Computed values

HISS run on SrMnO₃ in R3̄c, rhombohedral (remark: not the ground state; doubtful) finished: largest single-site spin moment (m_max) = 2.671 Bohr magnetons; vs expt.: SrMnO3 (cubic perovskite, Pm-3m): ordered moment 2.6 μB (for Mn)
r²SCAN0 run on Ga4Al2N5P in Cm finished: theoretical E_g = 1.96 eV
HSE run on TiPdGe in P6̄2m, hexagonal, -1% uniaxial strain parallel to [11̄00] finished: cell volume per atom = 15.4 Å³ per atom; vs expt.: unstrained TiPdGe (P-62m): volume 15.52 Å³/atom (293 K, diffraction)
r²SCAN+rVV10 run on C₇H₄Br₂O in P2₁/m, monoclinic finished: directionally averaged hole effective mass (harmonic mean) = 1.206 m_0
r²SCAN run on TaVAu₄Ni₂ in C222, orthorhombic finished: N(E) within ~0.2 eV of E_F = 0.592 states/eV per atom, spin polarization near E_F = 35.95 %, largest single-site spin moment (m_max) = 2.258 Bohr magnetons
TM run on MgZrTe₂ in P6₃/mmc, hexagonal finished: cell volume per atom = 24.6 Å³ per atom
HSE06+D3(BJ) run on C14H12N2O4 in P-1, at 6 GPa finished: theoretical E_g = 3.36 eV
SevenNet-l3i5 (machine-learned potential) run on Co₃Pt₂Ni in P3m1, trigonal finished: elastic stiffness coefficient c44 = 65.73 GPa, ν_H = 0.369, longitudinal sound speed in the polycrystalline material = 4.916 km/s, transverse wave speed c_T in a polycrystalline solid = 2.243 km/s, elastic-constant Debye temperature T_D = 320.4 K
rVV10 run on CoFe₇ in Fm3̄m, cubic (remark: doubtful) finished: cell volume per atom = 10.8 Å³ per atom
GGA-PBEsol run on Sr₂CuO₂Cl₂ in I4/mmm, tetragonal (remark: doubtful: it includes the strain energy of another functional's geometry) finished: heat of formation = -2.16 eV atom⁻¹
r²SCAN run on SrRh₂SiGe in I4mm, tetragonal finished: theoretical E_g = 0.00 eV
GGA-PBEsol run on Fe₃Ni₅ in P4/mmm, tetragonal, lattice parameters set to Pt₃Ni₅ values finished: net magnetization = 1.43 μB per atom
HSE run on Y₄CGe₂ in I4/mmm, tetragonal (remark: doubtful: it includes the strain energy of another functional's geometry) finished: heat of formation = -0.82 eV atom⁻¹
r²SCAN run on LaCuGa₃ in I4mm, tetragonal, -1% uniaxial strain parallel to [110] finished: cell volume per atom = 19.0 Å³ per atom; vs expt.: unstrained LaCuGa3 (I4mm): volume 19.17 Å³/atom (293 K, diffraction)
GGA-PBEsol run on LiHg2InSe2S2 in P-4, +2% biaxial strain in the (001) plane, other dimensions held finished: directionally averaged hole effective mass (harmonic mean) = 0.245 m_0, strain energy = 5.393 meV/atom, average in-plane stress (tensile positive) = 1.738 GPa
GW (G0W0 from PBEsol) run on Cs₂AuBi in Cmcm, orthorhombic finished: theoretical E_g = 1.43 eV
MGGAC run on Ti5W3CN3 in Imm2 finished: N(E) within ~0.4 eV of E_F = 0.581 states/eV per atom
HSE run on MgCdTe2 in Pmc21 finished: lattice parameter a = 4.609 Å, length of lattice vector b = 7.957 Å, unit-cell edge length c = 7.529 Å, calculated density = 4.714 g/cc, nearest-neighbor distance averaged over all atoms = 2.806 Å
r²SCAN run on ZnPbTeO6 in P312 finished: calculated density = 7.646 g/cc, nearest-neighbor distance averaged over all atoms = 1.977 Å, lattice parameter a = 5.195 Å, unit-cell edge length c = 4.611 Å, average Zn-site bond length (6 nearest neighbors) = 2.057 Å
DFT-LDA run on CaLi₂Al in P6₃/mmc, hexagonal finished: N(E) within ~0.2 eV of E_F = 0.565 states/eV per atom
vdW-DF3-opt2 run on rhombohedral LaOF in R3̄m, rhombohedral finished: cell volume per atom = 15.9 Å³ per atom; vs expt.: volume 15.96 Å³/atom (diffraction)
r²SCAN+rVV10 run on Ni₂CuSn in Fm3̄m, cubic finished: N(E) within ~0.2 eV of E_F = 0.513 states/eV per atom, average v_F = 6.525 10⁵ m/s
r²SCAN run on CaVCrB₆ in Imm2, orthorhombic, under biaxial strain of +1.6% in the (001) plane finished: cell volume per atom = 9.6 Å³ per atom
RS-DDH run on Cs4Ca2Cl4IBr3 in Amm2, +1% uniaxial strain along [010], other dimensions held (remark: doubtful: differences from other cells or methods may come from unequal k-meshes, smearings or other settings) finished: theoretical E_g = 6.86 eV
HSE06@PBE run on LiLuF₄ in I4₁/a, tetragonal, initially C2/c finished: theoretical minimum direct band gap = 10.29 eV; vs expt.: band gap 10.4 eV (scheelite, single crystal)
GGA-PBEsol run on Ag₂In₅ in C2/m, monoclinic finished: calculated density = 8.353 g/cc, nearest-neighbor distance averaged over all atoms = 2.999 Å, lattice parameter a = 5.543 Å, length of lattice vector b = 3.310 Å, unit-cell edge length c = 17.26 Å, angle between the a and c axes of the conventional cell = 97.34 °
MACE-MPA-0 (machine-learned potential) run on Fe₄Mn₈In₃Ga in Pm3̄m, cubic finished: heat of formation = 0.15 eV atom⁻¹
r²SCAN run on CaSnS₂ in P4/mmm, tetragonal finished: cell volume per atom = 23.9 Å³ per atom
GGA-PBEsol run on GaAl₂C in R3̄m, rhombohedral finished: theoretical E_g = 0.00 eV
GGA-PBEsol run on Zr₂CoSi₃ in P6₃/mmc, hexagonal finished: N(E) within ~0.4 eV of E_F = 0.502 states/eV per atom
GGA-PBEsol run on UPtSn in P-62m, +1.5% uniaxial strain along [1-100] (remark: doubtful) finished: shortest Sn nearest-neighbour distance = 2.763 Å, distance from Sn to its farthest first-shell neighbor = 2.800 Å
GGA-PBEsol run on Ti₅In₄Ga in P4/mmm, tetragonal finished: cell volume per atom = 17.8 Å³ per atom